Simulation summary

Compound  Symmetry  System  Method  Result  experimental value
monoclinic AgSeO3  #12  -  vdW-DF-cx  interlayer sliding barrier 6.91 meV/Å²; sliding energy barrier (higher value if there are two interlayer gaps) 6.91 meV/Å²  -
α-silver metavanadate  -  -  r2SCAN+U  mean atomic volume 14.4 A^3/atom  volume = 14.08 Å³/atom (diffraction)
Ti<sub>4</sub>SiC<sub>3</sub> MAX phase  -  -  r2SCAN  formation energy -0.94 eV per atom  -
CaCuF<sub>4</sub>  I4/mcm  -  HSE06  theoretical direct band gap 5.67 eV  -
LiGaO2  Pna21  neutral O vacancy  r2SCAN with the RPA's correction  formation energy of a neutral O vacancy including the random phase approximation correction 4.76 eV  -
HfZrRu2  Fm-3m  -  r2SCAN  shear modulus 101 GPa; Young's modulus E 259 GPa  -
Ga<sub>3</sub>As<sub>2</sub>P  Cmc2<sub>1</sub>  H<sub>i</sub> center  the study of a defect (r2SCAN, against HSE06's band edges)  ΔH<sub>f</sub> of the defect at E<sub>F</sub> = E<sub>VBM</sub> + E<sub>g</sub>/2 in its most favorable growth limit 2.19 eV  -
Ra6AgS5  Cmcm  -  r2SCAN+rVV10  K<sub>0</sub> 37 GPa  -
Ni3GaN  Pm-3m  (100) surface  r2SCAN  molecular CO<sub>2</sub> adsorption energy (DFT, r2SCAN) -0.23 eV  -
Cd<sub>16</sub>PdTe<sub>16</sub>  R3m  -  r2SCAN  K<sub>0</sub> 41 GPa  -
CuHf<sub>4</sub>Se<sub>4</sub>S<sub>4</sub>  F-43m  -  r2SCAN  net magnetic moment μ 0.00 μ_B/atom  -
CaLaScHfO6  P21  -  r2SCAN  theoretical bandgap 4.81 eV  -
MgSnI<sub>4</sub>  Imma  -  r2SCAN  high-frequency dielectric constant ε<sub>∞</sub> (r2SCAN) 4.74  -
Sc<sub>2</sub>CI<sub>2</sub>  P321  spin-unpolarized  r2SCAN+rVV10  formation energy -1.10 eV per atom  -
chalcopyrite CuBSe2  I-42d  -  a search for surface states (r2SCAN)  theoretical portion of the bandgap spanned by surface states 0.57 eV; theoretical extent of occupied surface states into the band gap 0.00 eV; theoretical intrusion of empty surface bands into the bulk gap 0.57 eV  -
Th<sub>4</sub>Co<sub>17</sub>Ir<sub>3</sub>  P-62m  (21-30) face  r2SCAN  surface energy σ 1.99 J m-2  -